tetragonal PbGeC₂ [P4̄m2], +2% uniaxial strain along [110], other dimensions held by PET-OMat-S (machine-learned potential) → strain energy E_s 3.852 meV atom⁻¹, σ (uniaxial, tension positive) 3.974 GPa
2H-SiGe by GGA-PBE → calculated E_g (direct) 0.446 eV
rhombohedral BaCaF₄ [R3̄m], -0.75% biaxial strain in the (11-20) plane by HSE06@PBE → calculated energy gap 8.64 eV
VCuI2F [C2/m], at 1.5 GPa by WC (remark: doubtful: differences from other cells or methods may come from unequal k-meshes, smearings or other settings) → largest local spin magnetic moment μ_spin 2.510 Bohr magnetons
triclinic Na₆NiB₄O₁₀ [P1̄] by PBE+U → magnetic moment per atom 0.10 μ_B/atom
orthorhombic GeSiO₄ [Imm2] by HSE06@PBE → calculated E_g (direct) 6.168 eV
tetragonal Sr₂AlNbO₆ (strontium aluminum niobate) [P4/mmm] by SevenNet-0 (machine-learned potential) → lowest zone-center optical phonon frequency (negative if imaginary) 66.29 cm⁻¹
rock-salt SnSe [Fm-3m] by r²SCAN → average volume per atom 27.0 Å³ per atom; vs experiment: volume = 27.27 Å³/atom (diffraction)